[r2SCAN] Sn3Si3N8 (Pm), +2.4% biaxial strain in the (010) plane, other dimensions held (remark: doubtful): hole effective mass (harmonic mean over directions) = 2.004 m0
[SevenNet-l3i5 (machine-learned potential)] Fe4N (#221): incompressibility = 549 GPa; vs experiment: bulk modulus 144.4 GPa (cubic, powder, 300 K, synchrotron XRD in diamond anvil cell)
[LDA] SSeW (#164): volume per atom = 18.2 Å³ per atom
[LDA] orthorhombic FeSe (#67), under biaxial strain of -0.75% in the (001) plane: total magnetic moment per atom = 0.00 μB per atom
[PBE+D3(BJ)] MoNbSe4 (#187), at a pressure of 4 GPa: D(E) averaged from about 0.2 eV below to about 0.2 eV above EF = 0.442 states/eV per atom
[vdW-DF2] BaHfO6SrTi (#25): formation energy = -3.67 eV/atom
[PBE+U] EuPtSb (#62): largest local magnetic moment (spin contribution) = 6.710 μ_B
[PBEsol] B4N3P (#215): formation energy = -0.63 eV/atom
[MS2] rock-salt CV (remark: doubtful: it includes the strain energy of another functional's geometry): formation energy = -0.41 eV/atom; vs experiment: formation enthalpy -100.8 kJ/mol (cubic, 298 K)
[PBEsol] RuCuAl4 (P4/mmm): a = 4.271 Å, c-axis lattice parameter = 5.391 Å, ρ_calc = 4.602 g/cm3, average nearest-neighbor distance = 2.518 Å, shortest Ru nearest-neighbour distance = 2.514 Å, maximum first-shell bond length around ruthenium = 2.695 Å
[LAK] AuGaRe2 (#123): formation energy = 0.59 eV/atom
[PBEsol] beta-N4Si3, under biaxial strain of +2.4% in the (0001) plane: volume per atom = 10.9 Å³ per atom; vs experiment: unstrained N4Si3 (P63/m): volume 10.40 Å³/atom (295 K, diffraction)
[SevenNet-l3i5 (machine-learned potential)] Ge6Si5Sn (#156), under biaxial strain of -1.5% in the (0001) plane: strain energy per atom = 4.404 meV/atom, average in-plane stress (σxx + σyy)/2 (tensile > 0) = -2.061 GPa
[PBE] O2Sn (#180) (remark: without LO-TO splitting): highest optical phonon frequency at Γ = 853 1/cm; vs experiment: O2Sn (rutile, P42/mnm): highest zone-centre phonon 782 cm⁻¹ (single crystal, B2g, Raman active)
[PBEsol] HfLi5P3 (#15): calculated band gap = 0.97 eV
[PBEsol] orthorhombic BaO3Ti: lowest q = 0 optical phonon frequency ν_opt (minus sign if imaginary) = -77.49 1/cm, mean high-frequency relative permittivity = 6.026, direction-averaged n(0) = 2.455; vs experiment: refractive index 2.395 (orthorhombic, at 589 nm, least principal value); BaO3Ti (P4mm): electronic permittivity 5.8 (from n squared)
[r2SCAN] Al2O6SnSr (#121): formation energy = -2.68 eV/atom
[PBE+D3] NaLi3C2O6 (C2/m), at 12 GPa: me* = 1.77 m0
[PET-OMAD-S (machine-learned potential)] SnPb (Fm-3m), on the lattice of SnSb: incompressibility = 65 GPa
[PBEsol] CsH2NaO2 (#6): lowest q = 0 optical phonon frequency ν_opt (minus sign if imaginary) = -213.6 1/cm
[PBEsol] TiNbO4 (P-4m2), at 1.5 GPa: a = 3.443 Å, c-axis lattice parameter = 5.048 Å, ρ_calc = 5.683 g/cm3, average nearest-neighbor distance = 1.960 Å, shortest O nearest-neighbour distance = 1.960 Å, maximum first-shell bond length around oxygen = 1.960 Å
[LDA] Te2W, two-dimensional crystal: conduction band minimum below the vacuum level = 3.73 eV
[SevenNet-0 (machine-learned potential)] Mg2HfSnO6 (R3): volume per atom = 11.6 Å³ per atom
[HSE06@PBE] SnSi2O6 (C222), +3% uniaxial strain along [010]: calculated band gap = 5.09 eV